First-principles data

Crystal; Symmetry; Case; Method; Remark; Result; experimental value
Pb₂InTaO₆ (lead indium tantalate); I4/m; -; LAK; doubtful: it includes the strain energy of another functional's geometry; formation energy -2.2 eV/atom; -
Si2 Ti2 Zr1; I4/mmm; -; DFT (PBEsol); -; resistivity times mean free path, ρλ (along c) 30.02 10⁻¹⁶ Ω m²; -
Ge2 Pb1 Si1; P3m1; +1.5% biaxial strain in the (0001) plane; r2SCAN meta-GGA; doubtful: it includes the strain energy of another functional's geometry; energy relative to the unstrained cell 9.194 meV/atom; -
C2 Si1 Ti1; P6₃mc; -2% biaxial strain in the (0001) plane; DFT (PBEsol); -; volume 11 Å³/atom; -
double perovskite Ba2YBiO6; Fm-3m; -; HSE06@PBE; -; computed band gap 4.0 eV; -
Hf1 S1 Se1; P3m1; +3% biaxial strain in the (0001) plane, other dimensions held; PBE0; -; computed smallest direct gap 3.043 eV; -
rocksalt titanium carbide; -; -; r2SCAN meta-GGA; -; volume 10 Å³/atom; volume 10.13 Å³/atom (diffraction)
Hf1 S2 Se1 Sn2 Te3; -; two-dimensional (2D) nanosheet, +1% biaxial strain in its plane; PET-MAD-S 1.6 (machine-learned potential); -; "energy relative to the unstrained cell 1.821 meV/atom; mean in-plane stress, positive in tension 0.650 N/m"; -
Al1 O6 Sc3; R3; -; DFT (PBE); doubtful; hole mass (harmonic mean over directions) 1.348 m_e; -
Ca2 Cr2 O5; Pbam; -2% biaxial strain in the (001) plane; r2SCAN meta-GGA; not the ground state; "lattice constant a 5.242 Å; lattice constant b 9.830 Å; lattice constant c 3.961 Å; density 4.298 g/cm³; mean distance to the nearest neighbour 1.997 Å; shortest distance from O to its first shell of neighbours 1.858 Å"; -
PdNi7; Pmmm; -0.75% biaxial strain in the (001) plane; DFT (PBE); -; "density of states within about 0.2 eV of the Fermi level 1.669 states/eV per atom; spin polarisation near the Fermi level -79.86 %; largest spin moment on one atom 0.678 μB; energy relative to the unstrained cell 1.374 meV/atom; mean in-plane stress, positive in tension -2.383 GPa"; -
Mn1 Nb1 Si1; P-62m; -; PET-OMat-S (machine-learned potential); -; volume 14 Å³/atom; volume 14.07 Å³/atom (diffraction)
C2 Cu1 In1 O6; R-3; +2.25% biaxial strain in the (0001) plane, other dimensions held; PBEsol+D3(BJ); -; "energy relative to the unstrained cell 9.075 meV/atom; mean in-plane stress, positive in tension 5.989 GPa"; -
ScNbO₄ (scandium niobate); Pmc2₁; -; MACE-MPA-0 (machine-learned potential); -; formation energy -3.1 eV/atom; -
Al4 Pt3; C2/m; -; DFT (PBEsol); -; density of states within about 0.2 eV of the Fermi level 0.382 states/eV per atom; -
ordered Ge₀.₇₅Si₀.₂₅; P-3m1; -; DFT (PBE); -; computed band gap 0.2 eV; -